Computed values

Task: estimate the G₀W₀@HSE06 (with r2SCAN's spin-orbit coupling added) result for RbPbNb$_3$WO$_{12}$ in #160 (start: HSE06).
Answer: least direct gap by G0W0 from HSE06 with spin-orbit coupling 4.09 eV and excess of the least direct gap over the band gap by G0W0 from HSE06 with spin-orbit coupling 0.02 eV

Task: estimate the HSE06, on the structure from r2SCANh result for Ca$_3$HgTi$_4$O$_{12}$ in #11.
Answer: electronic permittivity in HSE06 5.33

Task: estimate the r2SCAN result for SrLaTiN3 in C2/c.
Answer: density 5.35 g/cm³, energy above competing phases 26 meV/atom and cohesive energy 5.70 eV/atom

Task: estimate the HSE06 result for Ca$_3$SiO in #62.
Answer: calculated least direct gap 0.61 eV
As measured, Ca3SiO (Pnma) has a band gap of 0.87 eV (powder, diffuse reflectance).